Ag3TiF7 (Cm) / HSE06 (remark: without LO-TO splitting) / highest phonon wavenumber at q = 0 (without LO–TO splitting): 562 cm-1
PbTe (P6_3/mmc) / LDA (remark: without LO-TO splitting) / highest phonon wavenumber at q = 0 (without LO–TO splitting): 112 cm-1 [measured: PbTe (Fm-3m): highest zone-centre phonon = 31.69 cm⁻¹ (300 K, zone-centre TO phonon)]
K2Li4BiSb (Pmm2), under uniaxial strain of -2.25% in the [001] direction, other dimensions fixed / HSE06 (remark: without LO-TO splitting) / highest phonon wavenumber at q = 0 (without LO–TO splitting): 396 cm-1
Ti3GeO8 (C2/m) / PBEsol (remark: without LO-TO splitting) / highest phonon wavenumber at q = 0 (without LO–TO splitting): 793 cm-1
TaV3Ge2C2 (P3m1) / PBEsol (remark: without LO-TO splitting) / highest phonon wavenumber at q = 0 (without LO–TO splitting): 695 cm-1
RhAsSe (P213), -1.5% biaxial strain in the (111) plane / PBEsol (remark: without LO-TO splitting) / highest phonon wavenumber at q = 0 (without LO–TO splitting): 289 cm-1
ordered Sn0.2Ge0.6Si0.2 (Imm2) / PBEsol (remark: without LO-TO splitting) / highest phonon wavenumber at q = 0 (without LO–TO splitting): 432 cm-1
HfAgGa (P-6m2) / SevenNet-0 (machine-learned potential) (remark: without LO-TO splitting) / highest phonon wavenumber at q = 0 (without LO–TO splitting): 191 cm-1
Ba2SrCl6 (P-62m) / r2SCAN+D3(BJ) (remark: without LO-TO splitting) / highest phonon wavenumber at q = 0 (without LO–TO splitting): 234 cm-1
ordered Mg0.25Hg0.5Zn0.25Se (R3m), uniaxial strain ∥ [0001]: +0.8% / PBEsol (remark: without LO-TO splitting) / highest phonon wavenumber at q = 0 (without LO–TO splitting): 288 cm-1
Sc6Bi2SbS3 (C2/m), uniaxial strain ∥ [010]: +0.8% / MACE-MPA-0 (machine-learned potential) (remark: without LO-TO splitting) / highest phonon wavenumber at q = 0 (without LO–TO splitting): 281 cm-1
CaLa2SiO6 (R-3) / PBEsol (remark: without LO-TO splitting) / highest phonon wavenumber at q = 0 (without LO–TO splitting): 719 cm-1